According to GW (G0W0 from PBE), Al3P2As (space group P3m1, no. 156) (+0.75% uniaxial strain along [0001]) has a computed band gap of 1.91 eV. According to GGA-PBEsol, CaZrPd2Pb (space group Cmmm, no. 65) has a volume of 20.6 Å³ per atom. At the GGA-PBEsol level, 2H-Si0.5Ge0.5 shows a formation energy of 0.03 eV per atom. According to GGA-PBEsol, ordered Hf0.25Ti0.75O2 (space group C2/m, no. 12) (+1.5% uniaxial strain along [010]) has a lattice constant a of 9.223 Å, a lattice constant b of 6.119 Å, a lattice constant c of 4.630 Å, a density of 5.721 g/cm³, a mean distance to the nearest neighbour of 1.968 Å and a shortest distance from Hf to its first shell of neighbours of 2.055 Å. According to PET-OMat-S (machine-learned potential), Co2PtSi6 (space group P-3m1, no. 164) has a lowest optical phonon at the zone centre (negative if imaginary) of 71.27 cm⁻¹. According to MACE-MPA-0 (machine-learned potential), Fe5CoNi2B8 (space group Pm, no. 6) (-2% uniaxial strain along [100]) has a volume of 7.8 Å³ per atom. At the GGA-PBE level, La2CoNi (space group R3m, no. 160) (at 4 GPa) shows a volume of 23.3 Å³ per atom. According to GGA-PBEsol, LiAu2P2 (space group I4/mmm, no. 139) has a density of states within about 0.2 eV of the Fermi level of 0.224 states/eV per atom. According to PET-OMat-S (machine-learned potential), a two-dimensional crystal of carbon (-0.8% biaxial strain in its plane) (remark: without LO-TO splitting) has a highest zone-center phonon frequency of 1602 cm⁻¹. At the GGA-PBE level, BaSnRu2O6 (space group P4/mmm, no. 123) (remark: doubtful) shows a density of states within about 0.2 eV of the Fermi level of 0.543 states/eV per atom. At the SCAN level, cubic perovskite YRh3B shows a density of states within about 0.2 eV of the Fermi level of 0.660 states/eV per atom. According to WC, rock-salt VN (space group Fm-3m) has a density of states at the Fermi level of 0.895 states/eV per atom and a mean Fermi velocity of 4.312 10⁵ m/s. According to rSCAN, ScTa (space group P-3m1, no. 164) has a volume of 20.6 Å³ per atom. According to r²SCAN, Zn2Al2O5 (space group P63/mmc) (at 12 GPa) has a computed smallest direct gap of 2.885 eV. According to mBJ, PbSi2C3 (space group Imm2, no. 44) (+2.4% uniaxial strain along [010], other dimensions held) has a hole mass (harmonic mean over directions) of 0.845 m_e. According to SevenNet-0 (machine-learned potential), MgAg2SiTe4 (space group Aem2) has a bulk modulus of 35 GPa. At the EAM (force field) level, CoAgCu6 (space group P4/mmm, no. 123) (-1% biaxial strain in the (001) plane) shows an energy relative to the unstrained cell of 0.724 meV/atom and a mean in-plane stress, positive in tension of -0.966 GPa. According to LAK, Li5TaS5 (space group C2/m, no. 12) (remark: doubtful) has a hole mass (harmonic mean over directions) of 0.843 m_e. According to GGA-PBE, Ti2V3MoN6 (space group P3m1, no. 156) (at 5 GPa) has a lattice constant a of 2.930 Å, a lattice constant c of 14.67 Å, a density of 6.523 g/cm³, a mean distance to the nearest neighbour of 2.069 Å, a shortest distance from V to its first shell of neighbours of 2.023 Å and a longest distance from V to its first shell of neighbours of 2.098 Å. According to PBE0, ordered Ga1.5Al0.5O3 (space group R3, no. 146) has a computed smallest direct gap of 5.673 eV. Experimentally, Ga1.5Al0.5O3 (alloy, monoclinic beta, C2/m) has a band gap of 5.15 eV (film, XPS energy loss onset). At the PET-OMAD-S (machine-learned potential) level, Hg2Zn2S3Se (space group P3m1) shows a lowest optical phonon at the zone centre (negative if imaginary) of 21.43 cm⁻¹. At the LDA level, SrPd2Ga2 (space group I4/mmm) (remark: doubtful: it relaxed to a cell whose proportions differ from the given one's by over 8%) shows a formation energy of -0.74 eV per atom. According to MACE-MPA-0 (machine-learned potential), Ag2TaNbS6 (space group Pmc21) has a lowest optical phonon at the zone centre (negative if imaginary) of 17.40 cm⁻¹. At the PET-OMat-S (machine-learned potential) level, TiNiSi2 (space group P4/mmm) (-1.5% biaxial strain in the (001) plane) shows an energy relative to the unstrained cell of 4.177 meV/atom and a mean in-plane stress, positive in tension of -3.617 GPa. According to GGA-PBE, HgZn4S3Se2 (space group R3m) has a formation energy of -0.65 eV per atom. At the HSE03 level, chalcopyrite zinc germanium arsenide shows a computed smallest direct gap of 0.879 eV. Measurements on it find a band gap of 1.15 eV. At the GGA-PBE level, Sr2ZrTiO6 (space group P4mm, no. 99) shows a volume of 13.6 Å³ per atom. According to WC, a sheet of SnO (+1.2% biaxial strain in its plane) has an ionization potential of 5.25 eV. At the r2SCAN+rVV10 level, HfZrGe2O8 (space group I-4m2, no. 119) shows a hole mass (harmonic mean over directions) of 2.332 m_e. According to GGA-PBEsol, TiNbAl2 (space group Pmmm, no. 47) has a formation energy of -0.36 eV per atom. At the GGA-PBEsol level, CdHg2ZnS4 (space group Amm2, no. 38) (+1.5% biaxial strain in the (100) plane) shows a lattice constant a of 3.987 Å, a lattice constant b of 8.251 Å, a lattice constant c of 11.67 Å, a density of 6.119 g/cm³, a mean distance to the nearest neighbour of 2.444 Å and a shortest distance from S to its first shell of neighbours of 2.363 Å. According to r²SCAN, spinel cobalt ferrite (space group Fd-3m, no. 227) has a computed band gap of 0.47 eV.